Simulation summary

| Crystal | Symmetry | Case | Theory | Remark | Result | measured |
|---|---|---|---|---|---|---|
| Mg5Se4S | Cmc21 | - | HSEsol | - | magnetic moment per atom 0.0 μB/atom | - |
| Au4SrZn6 | P-6m2 | (11-22) face | r2SCAN meta-GGA | - | specific surface energy 0.9 J m⁻² | - |
| Sr3AlSb3 | Cmce | - | Boltzmann equation in r²SCAN+rVV10 | - | ratio of coherence conductivity κc to total lattice thermal conductivity κL at 300 K (BTE with the r2SCAN functional) 10.65 %; ratio of maximum to minimum directional lattice thermal conductivity at 300 K from the Boltzmann transport equation with the r2SCAN functional 1.29; r2SCAN BTE phonon thermal conductivity κph in the direction of poorest heat conduction at 300 K 1.35 W/(m·K); average phonon broadening relative to mode frequency at 300 K from the BTE with the r2SCAN functional 1.39 %; average κ_lat (r2SCAN+vdW, 300 K) 1.53 W/(m·K) | thermal conductivity = 1.1 W/(m K) (polycrystal, 297 K, less the electrons' part) |
| F6GeMn | Fm-3m | - | r²SCAN+U | - | volume per atom 15 Å³ per atom | - |
| Al3N5Sr3 | P-1 | - | r2SCAN meta-GGA | without LO-TO splitting | highest optical phonon frequency at Γ 794 cm-1 | - |
| BaBi2OSc2 | P4/mmm | - | r²SCAN+rVV10 | - | volume per atom 26 Å³ per atom | - |
| Ba4Hf5O15Sr | R-3m | - | G0W0@r²SCAN, with spin-orbit coupling where it matters, averaged at 300 K, over all directions | - | average effective mass of holes in one-shot GW 1.96 m_e | - |
| AlInSc2 | P4/mmm | - | r2SCAN meta-GGA | - | site magnetic moment (max.) 0.30 μB; magnetization 0.00 T; abs(P(EF)) 0.00 %; E(lowest non-FM order) − E(FM) -8 meV per magnetic atom | - |
| LiPSn | P6_3mc | temperature: 300 | HSE06 hybrid DFT | - | BTE-calculated κ_latt in the direction of easiest heat flow at 300 K (DFT-HSE06) 9.02 W/(m·K); mean phonon thermal conductivity κph at 300 K for isotopically pure material (Boltzmann transport, HSE06) 7.48 W/(m·K); τ_4ph⁻¹/τ_tot⁻¹ for heat-carrying phonons at T = 300 K (HSE06, Boltzmann equation) 12.5 %; Λ at κ_cum/κL = 0.5 (HSE06 phonon BTE, 300 K) 53.7 nm; lattice contribution to the a-axis thermal conductivity at 300 K (HSE06 + BTE) 9.02 W/(m·K); HSE06 phonon thermal conductivity in the b direction at 300 K from Boltzmann transport theory 9.02 W/(m·K) | - |
| ScNi2Ge | P63/mmc | - | r2SCAN meta-GGA | - | density 6.91 g cm⁻³; E_compound − E_competing phases 25 meV/atom; cohesive energy per atom 4.93 eV/atom; density of states at the Fermi level 0.50 per eV per atom | - |
| NaBaB12 | Fm-3m | - | r2SCAN meta-GGA | - | density 3.23 g cm⁻³; E_compound − E_competing phases 16 meV/atom; cohesive energy per atom 5.79 eV/atom; density of states at the Fermi level 0.12 per eV per atom | - |
| Cu6Mn9O20 | C2/m | gap: HSE06, wavelength: 365, period: 100, width: 30, height: 150 | r²SCAN+U with the gap of HSE06, with independent particles | - | Re(ñ) of the film at 365 nm 2.16; extinction coefficient k of the film at 365 nm 0.97 | - |
| Sr2GaGeN | P21/m | - | r²SCAN+rVV10 | - | K0 55 GPa | - |
| ZrMo7 | Im-3m | - | r2SCAN meta-GGA | - | r2SCAN resistivity of a square wire of width 8 nm at 300 K, including any spin-orbit correction 17.7 micro-ohm cm; r2SCAN Drude scattering time τ of electrons at 300 K, including any SOC correction 15.3 fs; electrical resistivity due to phonon scattering at 77 K in the Ziman approximation, using r2SCAN with any correction for spin-orbit interaction 0.69 micro-ohm cm; ωp (r2SCAN + SOC correction, if any) 7.18 eV; temperature coefficient of the phonon-limited resistivity at 300 K (r2SCAN, with any spin-orbit correction) 0.380 % per K; resistivity along the most resistive direction divided by that along the least resistive (r²SCAN, any spin-orbit correction included) 1.00 | - |
| TaW3 | Fm-3m | (111) surface | r2SCAN meta-GGA | - | specific surface energy 3.8 J m⁻² | - |
| SeTe4Zn5 | I-4 | temperature: 300 | r2SCAN meta-GGA | - | LTC in the direction of easiest heat flow at 300 K from the phonon Boltzmann equation at the r2SCAN level 11.55 W/(m·K); direction-averaged phonon thermal conductivity of the isotopically pure crystal at 300 K from the Boltzmann transport equation with r2SCAN 11.78 W/(m·K); four-phonon scattering rate of heat-carrying phonons normalized to their total rate at 300 K (Boltzmann equation, r2SCAN functional) 13.8 %; phonon mean-free-path at a normalised accumulated thermal conductivity of 0.5 at 300 K (Peierls–Boltzmann equation, r²SCAN) 177.5 nm; κ_lat along the a axis at 300 K from the phonon Boltzmann equation in r2SCAN 11.55 W/(m·K); κ_lat,b (300 K, BTE, r2SCAN) 11.55 W/(m·K) | - |